Computed values

When TiAuIn2 (space group P4/mmm, #123) is calculated with hybrid DFT (HSE06), the average volume per atom is 19 Å³/atom.
We ran hybrid DFT (HSE06) on B20 nickel monosilicide (space group P213, #198) (-3% biaxial strain in the (001) plane) and found that its average volume per atom is 11 Å³/atom. Experimentally, unstrained NiSi (Pnma) has a volume of 12.09 Å³/atom (diffraction).
We ran PET-OMat-S (machine-learned potential) on MoP (space group P-6m2) (-2% biaxial strain in the (11-20) plane) and found that its average volume per atom is 14 Å³/atom. Experiment gives unstrained MoP (P-6m2) a volume of 14.35 Å³/atom (diffraction).
We ran GFN1-xTB (tight binding) on In3Ga2AlN6 (space group P3m1, #156) and found that its average volume per atom is 15 Å³/atom.
When HfTa3C4 (space group Pm-3m, #221) is calculated with DFT (PBEsol), the average volume per atom is 11 Å³/atom.
We ran HSE06+D3(BJ) on SnWS4 (space group R3m, #160) and found that its average volume per atom is 19 Å³/atom.
When K2AgSbO4 (space group I-4) (-2% biaxial strain in the (001) plane) is calculated with vdW-DF3-opt2, the average volume per atom is 18 Å³/atom.
When BaAu4ZnIn (space group I-4m2, #119) is calculated with HISS, the average volume per atom is 21 Å³/atom.